First-principles data

At the HSE06 hybrid DFT level, a (101)-oriented surface of Ru-Al compound RuAl2 (No. 139) (11.7 Å slab) shows a theoretical band-gap energy of 0.00 eV. Experiment gives bulk RuAl2 (Fddd) a band gap of 0.3 eV (polycrystal, 95% dense, Arrhenius fit of resistivity above 500 K).

At the r2SCAN meta-GGA level, a (110)-oriented surface of Mg2ZnN2 (magnesium zinc nitride) (No. 139) (13.3 Å slab) shows a theoretical band-gap energy of 1.18 eV.